Simulation summary

We ran DFT-PBEsol on ZrCuIn (space group No. 194) and found that its second-order elastic constant C33 is 216.9 GPa, its second-order elastic constant C44 is 47.21 GPa, its Drude ħω_p (rms average over x, y and z) is 3.033 eV, its in-plane Drude plasma frequency is 3.153 eV, its free-carrier plasma energy in the c direction is 2.776 eV and its direction-averaged ρλ is 28.36 10⁻¹⁶ Ω m².
We ran DFT-HSE06 on La2Cu (space group No. 164) and found that its second-order elastic constant C33 is 63.53 GPa, its second-order elastic constant C44 is 17.95 GPa, its Poisson's ratio (Voigt–Reuss–Hill average) is 0.360, its polycrystalline longitudinal sound velocity is 2.697 km/s, its polycrystalline shear wave velocity is 1.260 km/s and its Debye temperature from elastic constants is 134.7 K.
We ran DFT-PBEsol on NbAuAl (space group No. 194) and found that its second-order elastic constant C33 is 239.6 GPa, its second-order elastic constant C44 is 82.05 GPa, its Drude ħω_p (rms average over x, y and z) is 3.259 eV, its in-plane Drude plasma frequency is 3.024 eV, its free-carrier plasma energy in the c direction is 3.686 eV and its direction-averaged ρλ is 15.54 10⁻¹⁶ Ω m².
We ran DFT-PBEsol on Nb4Ru3Al (space group No. 123) and found that its second-order elastic constant C33 is 261.7 GPa, its second-order elastic constant C44 is 66.91 GPa, its Poisson's ratio (Voigt–Reuss–Hill average) is 0.362, its polycrystalline longitudinal sound velocity is 5.498 km/s, its polycrystalline shear wave velocity is 2.556 km/s and its Debye temperature from elastic constants is 341.4 K.
We ran DFT-PBEsol on Ta3VN2 (space group No. 156) and found that its second-order elastic constant C33 is 450.4 GPa, its second-order elastic constant C44 is 121.0 GPa, its Drude ħω_p (rms average over x, y and z) is 5.304 eV, its in-plane Drude plasma frequency is 5.214 eV, its free-carrier plasma energy in the c direction is 5.480 eV and its direction-averaged ρλ is 10.72 10⁻¹⁶ Ω m².
We ran DFT-PBEsol on D019 YMg3 (space group No. 194) and found that its second-order elastic constant C33 is 90.15 GPa, its second-order elastic constant C44 is 19.37 GPa, its Poisson's ratio (Voigt–Reuss–Hill average) is 0.286, its polycrystalline longitudinal sound velocity is 5.074 km/s, its polycrystalline shear wave velocity is 2.775 km/s and its Debye temperature from elastic constants is 317.5 K.
When BaPt2As2 (space group No. 139) is calculated with DFT-PBEsol, the second-order elastic constant C33 is 144.7 GPa, the second-order elastic constant C44 is 40.92 GPa, the Drude ħω_p (rms average over x, y and z) is 5.144 eV, the in-plane Drude plasma frequency is 5.637 eV, the direction-averaged ρλ is 13.00 10⁻¹⁶ Ω m² and the resistivity–mean free path product in the basal plane is 11.43 10⁻¹⁶ Ω m².
We ran DFT-PBEsol on ordered Li0.5Na0.5AgI2 (space group No. 121) and found that its second-order elastic constant C33 is 21.07 GPa, its second-order elastic constant C44 is 4.00 GPa, its highest Gamma-point phonon wavenumber of the calculated cell is 292.2 cm^-1, its alloy formation enthalpy from the I-42m parent compounds LiAg3I4 and LiNa3I4 is 3.292 meV atom⁻¹, its Poisson's ratio (Voigt–Reuss–Hill average) is 0.415 and its polycrystalline longitudinal sound velocity is 2.370 km/s.
We ran DFT-PBEsol on AgCuSn (space group No. 107) and found that its second-order elastic constant C33 is 165.0 GPa, its second-order elastic constant C44 is 37.44 GPa and its Poisson's ratio (Voigt–Reuss–Hill average) is 0.420.
When Nb2NiAl3 (space group R-3m) is calculated with DFT-PBEsol, the second-order elastic constant C33 is 317.3 GPa, the second-order elastic constant C44 is 110.6 GPa, the Poisson's ratio (Voigt–Reuss–Hill average) is 0.226, the polycrystalline longitudinal sound velocity is 7.194 km/s, the polycrystalline shear wave velocity is 4.279 km/s and the Debye temperature from elastic constants is 576.6 K.
When Nb3Mo4Cu (space group I4/mmm) is calculated with DFT-PBEsol, the second-order elastic constant C33 is 305.3 GPa, the second-order elastic constant C44 is 55.40 GPa, the Poisson's ratio (Voigt–Reuss–Hill average) is 0.370, the polycrystalline longitudinal sound velocity is 5.630 km/s, the polycrystalline shear wave velocity is 2.556 km/s and the Debye temperature from elastic constants is 342.4 K.
We ran DFT-PBEsol on V4Pd (space group I4/mmm) and found that its second-order elastic constant C33 is 276.0 GPa, its second-order elastic constant C44 is 7.51 GPa and its Poisson's ratio (Voigt–Reuss–Hill average) is 0.447.
When LaRh2P2 (space group I4/mmm) is calculated with DFT-PBEsol, the second-order elastic constant C33 is 82.76 GPa, the second-order elastic constant C44 is 24.01 GPa, the Drude ħω_p (rms average over x, y and z) is 4.606 eV, the in-plane Drude plasma frequency is 4.348 eV, the free-carrier plasma energy in the c direction is 5.083 eV and the direction-averaged ρλ is 11.33 10⁻¹⁶ Ω m².
When ordered Ba0.5Sr0.5Au (space group No. 123) is calculated with DFT-HSE06, the second-order elastic constant C33 is 59.66 GPa, the second-order elastic constant C44 is 14.80 GPa, the Poisson's ratio (Voigt–Reuss–Hill average) is 0.306, the polycrystalline longitudinal sound velocity is 2.549 km/s, the polycrystalline shear wave velocity is 1.348 km/s and the Debye temperature from elastic constants is 143.9 K.
When CaZnSi (space group No. 109) is calculated with DFT-HSE06, the second-order elastic constant C33 is 160.1 GPa, the second-order elastic constant C44 is 35.84 GPa, the Poisson's ratio (Voigt–Reuss–Hill average) is 0.248, the polycrystalline longitudinal sound velocity is 5.559 km/s, the polycrystalline shear wave velocity is 3.220 km/s and the Debye temperature from elastic constants is 382.2 K.
We ran DFT-r2SCAN on Rb2HfBr6 (space group No. 87) and found that its second-order elastic constant C33 is 14.50 GPa, its second-order elastic constant C44 is 5.32 GPa, its Poisson's ratio (Voigt–Reuss–Hill average) is 0.319, its polycrystalline longitudinal sound velocity is 2.060 km/s, its polycrystalline shear wave velocity is 1.062 km/s and its Debye temperature from elastic constants is 108.7 K.
We ran DFT-PBEsol on Hf3Sc2Zn (space group No. 123) and found that its second-order elastic constant C33 is 123.3 GPa, its second-order elastic constant C44 is 59.77 GPa, its Poisson's ratio (Voigt–Reuss–Hill average) is 0.298, its polycrystalline longitudinal sound velocity is 3.954 km/s, its polycrystalline shear wave velocity is 2.119 km/s and its Debye temperature from elastic constants is 257.4 K.
We ran DFT-PBEsol on Y2ZrN3 (space group No. 139) and found that its second-order elastic constant C33 is 422.9 GPa, its second-order elastic constant C44 is 134.9 GPa, its Poisson's ratio (Voigt–Reuss–Hill average) is 0.205, its polycrystalline longitudinal sound velocity is 7.785 km/s, its polycrystalline shear wave velocity is 4.744 km/s and its Debye temperature from elastic constants is 658.0 K.
We ran DFT-PBEsol on Mg2Zr2Ga (space group No. 139) and found that its second-order elastic constant C33 is 112.1 GPa, its second-order elastic constant C44 is 60.21 GPa, its Poisson's ratio (Voigt–Reuss–Hill average) is 0.286, its polycrystalline longitudinal sound velocity is 4.891 km/s, its polycrystalline shear wave velocity is 2.678 km/s and its Debye temperature from elastic constants is 325.1 K.
We ran DFT-PBEsol on Y3PdCd2 (space group No. 123) and found that its second-order elastic constant C33 is 87.84 GPa, its second-order elastic constant C44 is 36.32 GPa, its Poisson's ratio (Voigt–Reuss–Hill average) is 0.334, its polycrystalline longitudinal sound velocity is 3.945 km/s, its polycrystalline shear wave velocity is 1.968 km/s and its Debye temperature from elastic constants is 229.3 K.
We ran DFT-r2SCAN on SrCuSF (space group No. 129) and found that its second-order elastic constant C33 is 105.1 GPa, its second-order elastic constant C44 is 44.08 GPa, its Poisson's ratio (Voigt–Reuss–Hill average) is 0.283, its polycrystalline longitudinal sound velocity is 5.007 km/s, its polycrystalline shear wave velocity is 2.756 km/s and its Debye temperature from elastic constants is 357.1 K.
When MgLaAg2Zn2 (space group No. 164) is calculated with DFT-PBEsol, the second-order elastic constant C33 is 87.62 GPa, the second-order elastic constant C44 is 2.35 GPa and the Poisson's ratio (Voigt–Reuss–Hill average) is 0.425.
When Pt5Sn (space group No. 189) is calculated with DFT-PBEsol, the second-order elastic constant C33 is 332.5 GPa, the second-order elastic constant C44 is 33.08 GPa, the Poisson's ratio (Voigt–Reuss–Hill average) is 0.405, the polycrystalline longitudinal sound velocity is 4.025 km/s, the polycrystalline shear wave velocity is 1.607 km/s and the Debye temperature from elastic constants is 216.2 K.
As measured, LaNiBN (P4/nmm) has a Debye temperature of 412 K (polycrystal, calorimetric, heat capacity). When LaNiBN (space group No. 129) is calculated with DFT-PBEsol, the second-order elastic constant C33 is 219.0 GPa, the second-order elastic constant C44 is 71.09 GPa, the Poisson's ratio (Voigt–Reuss–Hill average) is 0.326, the polycrystalline longitudinal sound velocity is 5.901 km/s, the polycrystalline shear wave velocity is 3.000 km/s and the Debye temperature from elastic constants is 429.8 K.